First-principles data

compound & space group & system & theory & remark & result & experimental value \\
\hline
Ir$_{10}$CoNi & Cm & - & DFT-PBEsol & - & volume 14 Å³/atom & - \\
Cs2VF4 & I4/mmm & (100) surface, 8.5 Å film & DFT-HSE06 & not the ground state & ionization potential 2.6 eV & - \\
cubic CsK$_2$Sb(110) surface & - & d$_{slab}$ = 12.1 Å & DFT-r2SCAN & - & ionization potential 2.6 eV & CsK2Sb (Fm-3m): ionisation energy = 1.9 eV (film, photoemission threshold) \\
ScPdAg(100) surface & I4mm & d$_{slab}$ = 8.5 Å & mBEEF & doubtful: it includes the strain energy of another functional's geometry & surface energy 1.4 J/m2 & - \\
Ti$_2$Ta$_2$AlC$_3$ & P3m1 & oxygen replacing carbon (O$_{\mathrm{C}}$) (site 4 of 6), 4.17% O substitution & TASK & - & density of states within about 0.4 eV of the Fermi level 0.274 states/eV per atom & - \\
La$_3$Ga$_3$Ge(010) surface & Imm2 & d$_{slab}$ = 8.8 Å & DFT-HSE06 & doubtful: it includes the strain energy of another functional's geometry & surface energy 1.2 J/m2 & - \\
Sr$_3$LaPd$_4$As$_4$ & C2/m & - & SevenNet-0 (machine-learned potential) & - & formation energy -1.1 eV/atom & - \\
Y$_4$ScSb$_5$(100) surface & I4/m & d$_{slab}$ = 9.6 Å & DFT-r2SCAN & - & surface energy 0.8 J/m2 & - \\
C40 MoSi$_2$ & - & - & DFT-HSE06 & - & calculated widest gap near the Fermi level 0.555 eV; calculated gap between filled and empty levels 0.555 eV & - \\
Ge$_4$RuP$_4$ & P1 & - & DFT (LDA) & - & calculated widest gap near the Fermi level 0.918 eV; calculated gap between filled and empty levels 0.918 eV & - \\
Nb$_4$N$_5$(100) surface & I4/m & d$_{slab}$ = 13.7 Å & DFT-r2SCAN & - & surface energy 2.0 J/m2 & - \\
Ir$_4$BiAs$_3$S$_4$ & R3 & - & evGW0@PBEsol & - & calculated band gap 1.6 eV & - \\
Ca$_2$ZnGa$_4$Al$_3$ & P$\bar{4}$m2 & neutral gallium vacancy (V$_{\mathrm{Ga}}$) (site 3 of 3), 30-atom supercell, referenced to the pure elements & DFT-PBEsol & - & formation energy 1.3 eV & - \\
GeSi$_5$C$_2$ & P3m1 & - & DFT-r2SCAN & - & density of states within about 0.4 eV of the Fermi level 0.171 states/eV per atom & - \\
ZrO$_2$ & P4$_2$/nmc & platinum replacing zirconium (Pt$_{\mathrm{Zr}}$), 1-in-16 replacement & DFT (LDA) & doubtful: it includes the strain energy of another functional's geometry & substitution energy 10.7 eV & - \\
AsP & C2/m & sheet, 3 layers & r2SCAN+D3(BJ) & - & ionization potential 5.3 eV & - \\